Ti2MoSi2 [C2/m]
functional: r2SCAN meta-GGA
volume: 14.7 Å³ per atom

TaTiGe2Si2 [C2], keeping the ZrTiGe2Si2 lattice
functional: r2SCAN meta-GGA
density of states within about 0.2 eV of the Fermi level: 0.327 states/eV per atom
Drude plasma energy (mean over directions): 4.395 eV
resistivity times mean free path, ρλ (mean over directions): 17.38 10⁻¹⁶ Ω m²

BaPt [P6_3/mmc]
functional: HSE06 hybrid DFT
lowest optical phonon at the zone centre (negative if imaginary): 55.30 cm⁻¹

WSnS2Se2 [P-3m1]
functional: r2SCAN+rVV10
lowest optical phonon at the zone centre (negative if imaginary): 25.66 cm⁻¹

NaIF2 [P63/mmc]
functional: DFT-LDA
remark: without LO-TO splitting
top optical phonon: 482 cm⁻¹

KNbO3 [R-3]
functional: optB88-vdW
volume: 15.4 Å³ per atom
measured: KNbO3 (P4mm): volume 12.98 Å³/atom (diffraction)

LiNbIrTl [F-43m]
functional: DFT (PBEsol)
lowest optical phonon at the zone centre (negative if imaginary): 148.2 cm⁻¹
birefringence (extraordinary less ordinary index): 0.000

Ba3SrBi2O [Immm]
functional: DFT (PBEsol)
volume: 34.6 Å³ per atom

Mg2Cd2HgS5 [Imm2]
functional: MACE-MPA-0 (machine-learned potential)
energy of formation: -0.85 eV per atom

BaSr2Sc4O9 [R-3m]
functional: SevenNet-0 (machine-learned potential)
volume: 14.4 Å³ per atom

ordered HfTa0.5Nb0.5C2 [Pmm2]
functional: WC
density of states within about 0.2 eV of the Fermi level: 0.289 states/eV per atom

SiO2 [C2], (010) biaxial strain, ε = -0.8%
functional: HSE06 hybrid DFT
volume: 15.3 Å³ per atom
measured: unstrained SiO2 (P3221): volume 13.03 Å³/atom (diffraction)